DFT results

crystal  space group  system  functional  remark  result  lab value
monoclinic ordered Sn0.75Ge0.25Se  Pm, No. 6  biaxial ε∥ = -0.5%, (001) plane  r2SCAN+rVV10  -  volume 26 Å³ per atom  -
orthorhombic ZnMg2O3  Immm, No. 71  -  GLLB-SC  -  mean electron mass 0.37 electron masses  -
orthorhombic ordered Mg0.4Cd0.2Zn0.4Te  Imm2, No. 44  biaxial ε∥ = +0.75%, (010) plane  PBE0+D3(BJ)-ATM  -  calculated smallest direct gap 2.866 eV  -
OsSe2  Pnnm  -  PET-OMat-S+D3(BJ) (machine-learned potential)  -  shear modulus (Hill average) 93.89 GPa; Young's modulus (Hill average) 235.4 GPa  -
TaNbW2  C2/m  -  PET-OMat-S (machine-learned potential)  -  lowest optical phonon at the zone centre (negative if imaginary) 128.3 cm⁻¹  -
monoclinic ZrSi5N8  Pm, No. 6  biaxial ε∥ = -2.4%, (100) plane  GFN1-xTB (tight binding)  -  calculated smallest direct gap 1.560 eV  -
tetragonal NbZrPb2O6  P4/mmm, No. 123  under 12 GPa pressure  LAK  -  density of states within about 0.2 eV of the Fermi level 0.423 states/eV per atom  -
trigonal ordered SnS0.5Se1.5  P-3m1, No. 164  under 1.5 GPa pressure  PBE+D3(BJ)  -  hole mass (harmonic mean over directions) 0.494 m_e  -
GeSbSe  Pnna  +1.5% biaxial strain in the (001) plane, other dimensions held  PBE+D3(BJ)  -  calculated smallest direct gap 0.756 eV  -
monoclinic titanium orthosilicate (TiSiO4)  P2, No. 3  biaxial ε∥ = +3%, (010) plane  rigid-ion Morse (force field)  -  energy relative to the unstrained cell 6.245 meV/atom; mean in-plane stress, positive in tension 2.434 GPa  -
monoclinic Pt2CoFeB4  Pm, No. 6  -  LDA  doubtful: the average over energy may be far from the value at the Fermi level itself, and can even change the other way  density of states within about 0.2 eV of the Fermi level 0.236 states/eV per atom  -
tetragonal SiPd  I-4m2, No. 119  -  LDA  -  density of states within about 0.2 eV of the Fermi level 0.541 states/eV per atom  -
monoclinic ReMoTe4  Cm, No. 8  -  optB88-vdW  -  density of states within about 0.2 eV of the Fermi level 0.438 states/eV per atom  -
tantalum diselenide (TaSe2)  -  two-dimensional crystal, uniaxial strain εyy = +1%, y in-plane and ⊥ shortest lattice vector  PBEsol  -  density of states within about 0.2 eV of the Fermi level 0.792 states/eV per atom; energy relative to the unstrained cell 0.849 meV/atom; uniaxial stress, positive in tension 0.880 N/m  -
monoclinic ordered Si0.5Ge0.5  Cm, No. 8  -  PBEsol  -  energy of formation 0.0 eV per atom  -
trigonal InSc2N3  P-3m1, No. 164  -  PBE  -  static permittivity 50  -
orthorhombic Co2Mn2ZrCa  Imm2, No. 44  biaxial ε∥ = +2%, (001) plane  r²SCAN  doubtful: it relaxed to a cell whose proportions differ from the given one's by over 8%  net moment 1.3 μB per atom  -
tetragonal SnHgCu2O4  I-42m, No. 121  -  PBEsol  -  energy of formation -0.7 eV per atom  -
tetragonal AlZn2V  P4/mmm, No. 123  biaxial ε∥ = -2%, (100) plane  PBEsol  -  density of states within about 0.2 eV of the Fermi level 0.324 states/eV per atom; mean Fermi velocity 4.500 10⁵ m/s; energy relative to the unstrained cell 10.60 meV/atom; mean in-plane stress, positive in tension -5.893 GPa  -
tetragonal Al2GaTlSb4  P-4m2, No. 115  -  PBE  -  elastic constant C44 30.11 GPa  -
tetragonal InSc2Y2N5  I4mm, No. 107  -  HSE06  -  calculated band gap 1.3 eV  -
Li3Cu4NbO8  C2/m  +2.4% uniaxial strain along [001]  PBEsol  -  calculated band gap 0.0 eV  -
trigonal Al6PAs3Sb2  P3m1, No. 156  under 2 GPa pressure  PBE  -  calculated smallest direct gap 0.443 eV  -
smithsonite (zinc carbonate)  -  -  PBE  -  density 4.245 g/cm³; mean distance to the nearest neighbour 1.468 Å; lattice constant a 4.720 Å; lattice constant c 15.26 Å; mean distance from the Zn site to its 6 nearest neighbours 2.145 Å  density 4.4 g/cm³ (hexagonal, 293 K), a = 4.653 Å (smithsonite)
β-BiI  C2/m  -  r2SCAN+rVV10  -  hole mass (harmonic mean over directions) 0.488 m_e  -
tetragonal ordered SrTi0.5Zr0.5O3  P4/mmm, No. 123  -  LAK  doubtful: it includes the strain energy of another functional's geometry  energy of formation -3.5 eV per atom  -
Ta4Ru2C3N3  P-62m  -  PBE+rVV10L  doubtful  density of states within about 0.4 eV of the Fermi level 0.561 states/eV per atom  -
tetragonal PbSiGe2  P-4m2, No. 115  +0.5% strain applied along the [110] axis  PBEsol  -  mean transverse strain -0.165 %  -
orthorhombic NiCoY6  Pmc2_1, No. 26  -  PBE  -  volume 26 Å³ per atom  -
L12 Rh3Hf  -  -  SevenNet-l3i5 (machine-learned potential)  -  volume 15 Å³ per atom  volume 14.96 Å³/atom (diffraction)
rhombohedral InAg2Ba  R-3m, No. 166  -  PET-OMat-S (machine-learned potential)  without LO-TO splitting  top optical phonon 138 cm⁻¹  -
orthorhombic AlB3N4  Imm2, No. 44  under 3 GPa pressure  GFN1-xTB (tight binding)  -  mean electron mass 0.74 electron masses  -